With MGGAC, we obtain for Ba2TiSnS6 (space group P4mm, tetragonal) (biaxially strained by -2.4% in the (001) plane, cell otherwise fixed) a theoretical energy band gap of 0.16 eV.

With PBEsol+SOC, we obtain for Fe2Pt (space group P-3m1, trigonal) (at p = 10 GPa) a theoretical energy band gap of 0.00 eV.

With M11-L, we obtain for Ge2Si5C (space group P3m1) (at 12 GPa) a theoretical energy band gap of 0.00 eV.

With hybrid DFT (HSE06), we obtain for La2Fe4AsPN2 (space group Amm2) (no spin) a theoretical energy band gap of 0.00 eV.

Calculations on C14H18Ag2Cl4N2 (space group C2/m, monoclinic) with optB88-vdW yield a theoretical energy band gap of 0.85 eV.

Calculations on Sc4SSeTe4 (space group Cm, monoclinic) with evGW0@PBEsol yield a theoretical energy band gap of 1.66 eV.

With DFT-PBEsol, we obtain for NaTaO3 (space group Cmmm, orthorhombic) a theoretical energy band gap of 2.31 eV. When NaTaO3 (perovskite, Pnma) is measured, the band gap is 4.0 eV (powder, diffuse reflectance).

With hybrid DFT (HSE06), we obtain for ferroelectric orthorhombic ZrO2 (applied [010]–[100] shear of +1.5%) a theoretical energy band gap of 5.54 eV. Experimentally, unstrained ZrO2 (phase not stated) has a band gap of 5.8 eV (indirect).

Calculations on MgNi2O3 (space group Immm, orthorhombic) with DFT-PBEsol yield a theoretical energy band gap of 0.00 eV.

With DFT (r2SCAN), we obtain for WMoCo3Al3 (space group Pmm2, orthorhombic) a theoretical energy band gap of 0.00 eV.

With hybrid DFT (HSE06), we obtain for V2WSiGe5 (space group P1, triclinic) (uniaxially strained by -2.4% along [010]) a theoretical energy band gap of 0.00 eV.

With hybrid DFT (HSE06), we obtain for SrPbGe2O6 (space group Fm-3m, cubic) a theoretical energy band gap of 1.25 eV.

Calculations on Ag3BiO4 (space group Amm2, orthorhombic) with HISS+SOC yield a theoretical energy band gap of 0.00 eV.

Calculations on W2MoCo3 (space group Pmm2) with HISS yield a theoretical energy band gap of 0.00 eV.

Calculations on Mg2Hg4SSe5 (space group P3m1, trigonal) ((0001) biaxial strain, ε = -1%) with ωB97X yield a theoretical energy band gap of 4.49 eV.

Calculations on SrGa2 (space group P6/mmm, hexagonal) (uniaxially strained by +3% along [1-100]) with DFT (r2SCAN) yield a theoretical energy band gap of 0.00 eV.

Calculations on VZrCN (space group R3m, rhombohedral) with DFT (r2SCAN) yield a theoretical energy band gap of 0.00 eV.

Calculations on NbSeSH (space group R3m, rhombohedral) (uniaxially strained by -3% along [11-20]) with DD-r2SCANH yield a theoretical energy band gap of 2.17 eV.

Calculations on ordered W0.6Mo0.4N (space group Cm, monoclinic) ((001) biaxial strain, ε = -1%) with DFT (r2SCAN) yield a theoretical energy band gap of 0.00 eV.

With HSE12, we obtain for NiIn2SnO6 (space group R3, rhombohedral) a theoretical energy band gap of 3.41 eV.

With optB86b-vdW+U, we obtain for MnGa2SbO8 (space group Cmmm) a theoretical energy band gap of 0.00 eV.

Calculations on CaTiPb2O6 (space group P4mm) (on the lattice of BaTiPb2O6) with DFT-PBEsol yield a theoretical energy band gap of 0.36 eV.

Calculations on C4H10N2O4 (space group P212121) (at 8 GPa) with DD-r2SCANH yield a theoretical energy band gap of 8.60 eV. Measurements on C4H10N2O4 (P212121) at ambient pressure find an optical gap of 5.1 eV (single crystal, UV-vis absorbance and diffuse reflectance edge).

With PBEsol+DMFT, we obtain for WNi7 (space group P-6m2) (+3% uniaxial strain along [1-100]) a theoretical energy band gap of 0.00 eV.